First-principles data

According to mTASK, HfPt2Se4Te2 (P-3m1) has a computed band gap of 0.00 eV.
At the HSE level, Ba3Ga2O6 (barium gallium oxide) (I4/mmm) shows a conduction-band effective mass of 0.39 mₑ.
At the GGA-PBEsol level, BiSn3In2Au4Sb2 (I-42m) shows a D(E) averaged from about 0.4 eV below to about 0.4 eV above EF of 0.430 states/eV per atom.
At the GGA-PBEsol level, RuRh2Ga3 intermetallic (P4/mmm) shows a cell volume per atom of 13.4 A^3/atom.
According to GGA-PBEsol, Sr3STe2 (C2/m) has an ε∞ (isotropic average) of 5.894 and a direction-averaged n(0) of 2.428.
At the SevenNet-l3i5+D3(BJ) (machine-learned potential) level, ordered Cs1.5K0.5S (P-4m2) shows a second-order elastic constant C44 of 2.68 GPa, a largest normal-mode wavenumber at the simulation cell's Brillouin-zone center of 166.5 cm⁻¹, a ν (Hill average) of 0.365, a polycrystalline longitudinal sound velocity of 2.604 km s⁻¹, a speed of sound (shear waves, polycrystal) of 1.200 km s⁻¹ and a θD^el of 115.7 K.
At the HISS+SOC level, Zr2CO (R-3m) (+0.5% uniaxial strain along [0001]) shows a cell volume per atom of 12.5 A^3/atom.
According to DFT-LDA, ordered In0.5Al0.5P0.5Sb0.5 (R3m) has a cell volume per atom of 26.4 A^3/atom.
At the GGA-PBEsol level, Li2CdI4 (lithium cadmium iodide) (P-42m) (+2.4% biaxial strain in the (001) plane, other dimensions held) shows a strain energy of 2.517 meV/atom and a mean biaxial stress (tension positive) of 0.483 GPa.
At the SevenNet-l3i5 (machine-learned potential) level, SrYAl3Ga intermetallic (R3m) shows a cell volume per atom of 21.7 A^3/atom.
According to optPBE-vdW, TaNb3AsBi3 (Pmm2) (+2.4% uniaxial strain along [010]) has a cell volume per atom of 22.3 A^3/atom.
At the r²SCAN level, Ti3Co2Ag3 intermetallic (P-62m) (on the lattice of Ti3Co2Cu3) shows a lowest Γ-point phonon frequency excluding acoustic modes (imaginary reported as negative) of 87.13 cm⁻¹.
At the PET-OMAD-S (machine-learned potential) level, HfTaAg (P4/nmm) shows a cell volume per atom of 18.4 A^3/atom.
According to r2SCAN+SOC, MgScIrNi intermetallic (F-43m) (on the lattice of MgScIrRh) has a total magnetic moment per atom of 0.04 μ_B/atom.
At the HSE level, AgKSO4 (I-4) shows a computed band gap of 4.67 eV.
At the DFT-LDA level, cesium dibromoiodide (P63/mmc) shows an E_f of -1.25 eV per atom.
According to HSE, Mg3Cd2HgS6 (magnesium cadmium mercury sulfide) (P3m1) has an E_f of -1.09 eV per atom.
According to GGA-PBEsol, ZnBa2SbO6 (Fm-3m) has a D(E) averaged from about 0.2 eV below to about 0.2 eV above EF of 0.952 states/eV per atom, a VRH shear modulus G of 39.84 GPa, a Young's modulus (Voigt–Reuss–Hill average) of 107.0 GPa, a second-order elastic constant C11 of 143.9 GPa, a second-order elastic constant C12 of 98.45 GPa and a second-order elastic constant C44 of 58.02 GPa.
At the r2SCAN+rVV10 level, Pb2Hg2SeTe3 (R-3m) (remark: doubtful) shows a D(E) averaged from about 0.2 eV below to about 0.2 eV above EF of 0.216 states/eV per atom.
At the DFT-LDA level, HfRh (Pm-3m) shows a computed band gap of 0.00 eV. As measured, HfRh (phase not stated) has a band gap of 0 eV (a metal, no gap).
According to M06-SX, LaYV2O8 (I-4m2) has a cell volume per atom of 14.2 A^3/atom.
According to PBEsol+SOC, ruthenium(III) bromide (C2/m) has a largest single-site spin moment (m_max) of 0.718 μB and a largest magnitude of the atomic orbital moment μL of 0.143 μB. In experiments on RuBr3 (BiI3-type honeycomb, R-3), the ordered moment is 0.74 μB (for Ru, 3 K, neutron powder diffraction).
According to HSE, ordered TaW0.5Mo0.5As2 (Amm2) has a computed band gap of 0.00 eV.
According to DD-RSH-CAM+SOC, Li2TlI3 (lithium thallium iodide) (P-4m2) (at 4 GPa) has a computed band gap of 3.33 eV.
According to HSE, ordered Mg0.25Zn0.75Se (R3m) (on the lattice of CdZn3Se4) has a ⟨dNN⟩ of 2.500 Å and a mean Mg-site bond distance (CN = 4) of 2.565 Å.
According to SCAN, BTaO4 (F-43m) has an E_f of -2.78 eV per atom.
According to GGA-PBEsol, Mg2CdZnTe4 (P-4m2) has a conduction-band effective mass of 0.12 mₑ.
According to MACE-MPA-0+D3(BJ) (machine-learned potential), AlAu2AsS4 (P1) has a cell volume per atom of 22.4 A^3/atom.
At the HISS+SOC level, Ga3In3PAs5 (Pmm2) shows a conduction-band effective mass of 0.07 mₑ.
At the GGA-PBEsol level, MgScGa2 (P4/mmm) shows a basal-plane ρλ of 15.12 10⁻¹⁶ Ω m², a ρ0λ along c of 13.16 10⁻¹⁶ Ω m², a ν (Hill average) of 0.192, a polycrystalline longitudinal sound velocity of 5.526 km s⁻¹, a speed of sound (shear waves, polycrystal) of 3.412 km s⁻¹ and a θD^el of 430.6 K.
At the HISS level, Ca2MgVO4 (calcium magnesium vanadium oxide) (Cmmm) (remark: not the ground state) shows a computed band gap of 4.09 eV.
At the PBEsol+U level, Zn2HfO4 (zinc hafnium oxide) (C2/m) shows a conduction-band effective mass of 0.34 mₑ.